Computed values

CaSnSi2O7 [C2] was studied in r²SCAN (remark: without LO-TO splitting), where its ω_max(Γ) equals 1025 1/cm.
Within HSE06, rutile germanium oxide (shear strain of +4.5% between the [001] and [110] directions) (remark: without LO-TO splitting) is found to have an ω_max(Γ) of 869 1/cm. As measured, unstrained GeO2 (rutile-type, P42/mnm) has a highest zone-centre phonon of 873 cm⁻¹ (300 K, micro-Raman spectroscopy).
Within MACE-MPA-0 (machine-learned potential), Ga4Al4P3As5 [Cm, monoclinic] (in the In4Al4P3As5 lattice) (remark: without LO-TO splitting) is found to have an ω_max(Γ) of 354 1/cm.
Within PBEsol, Hf3ZrCN2 [I4mm, tetragonal] (remark: without LO-TO splitting) is found to have an ω_max(Γ) of 652 1/cm.
BaSn2O3 [C2/c] (+1.5% shear strain between [001] and [010]) was studied in PBEsol (remark: without LO-TO splitting), where its ω_max(Γ) equals 597 1/cm.
Within rVV10, Ti4S5Te3 [P3m1, trigonal] (remark: without LO-TO splitting) is found to have an ω_max(Γ) of 343 1/cm.
Within r²SCAN, the yttrium nickel mercury silicide YNiHgSi2 [I-4m2, tetragonal] (remark: without LO-TO splitting) is found to have an ω_max(Γ) of 477 1/cm.
the tantalum cobalt silicide Ta4CoSi [I422, tetragonal] (uniaxial strain ε = +0.8% along [110]) was studied in HSE06 (remark: without LO-TO splitting), where its ω_max(Γ) equals 435 1/cm.
Within PET-OMAD-S (machine-learned potential), Ga4PAs3 [Pm, monoclinic] (remark: without LO-TO splitting) is found to have an ω_max(Γ) of 338 1/cm.
NaLuTe2 [R-3m] was studied in r²SCAN (remark: without LO-TO splitting), where its ω_max(Γ) equals 160 1/cm.
Within PBEsol, MgLaScCd intermetallic [F-43m, cubic] (uniaxial strain ε = +1% along [100]) (remark: without LO-TO splitting) is found to have an ω_max(Γ) of 215 1/cm.
Within PET-OMat-S (machine-learned potential), NaCl-type magnesium selenide (uniaxial strain ε = -3% along [111]) (remark: without LO-TO splitting) is found to have an ω_max(Γ) of 185 1/cm.
Within LDA, the cesium lead bismuth chloride CsPbBiCl6 [P312, trigonal] (remark: doubtful: it relaxed to a cell whose proportions differ from the given one's by over 8%; without LO-TO splitting) is found to have an ω_max(Γ) of 245 1/cm.
Mg4Pd3In intermetallic [P4/mmm, tetragonal] was studied in PBEsol (remark: without LO-TO splitting), where its ω_max(Γ) equals 293 1/cm.
Within r²SCAN, Sr2CuO2I [R-3m, rhombohedral] (remark: without LO-TO splitting) is found to have an ω_max(Γ) of 651 1/cm.
Within r²SCAN, beta-tungsten monoboride (remark: without LO-TO splitting) is found to have an ω_max(Γ) of 673 1/cm.
Within r²SCAN, LaBi2O4Br [P4/mmm] (+1.6% uniaxial strain along [100], other dimensions held) (remark: without LO-TO splitting) is found to have an ω_max(Γ) of 503 1/cm.
the vanadium hafnium niobium carbide VHfNbC3 [P-3m1, trigonal] was studied in PET-OMAD-S (machine-learned potential) (remark: without LO-TO splitting), where its ω_max(Γ) equals 694 1/cm.
Within LDA, BaAgBi [P63/mmc] (remark: without LO-TO splitting) is found to have an ω_max(Γ) of 136 1/cm.
CsAg2RhF6 [R-3] (-0.8% uniaxial strain along [11-20]) was studied in PBEsol (remark: without LO-TO splitting), where its ω_max(Γ) equals 499 1/cm.
Within r²SCAN, Y2CN2O2 [P-3m1, trigonal] (remark: without LO-TO splitting) is found to have an ω_max(Γ) of 2136 1/cm.
Within r²SCAN, CuNb2S5O [P1, triclinic] (uniaxial strain ε = +3% along [010]) (remark: without LO-TO splitting) is found to have an ω_max(Γ) of 668 1/cm.
BaSr3H4P4 [Imm2, orthorhombic] was studied in PBEsol (remark: without LO-TO splitting), where its ω_max(Γ) equals 2404 1/cm.
Within PET-OMat-S (machine-learned potential), beta-manganese monoboride ((100) plane strained biaxially by +2%) (remark: without LO-TO splitting) is found to have an ω_max(Γ) of 717 1/cm.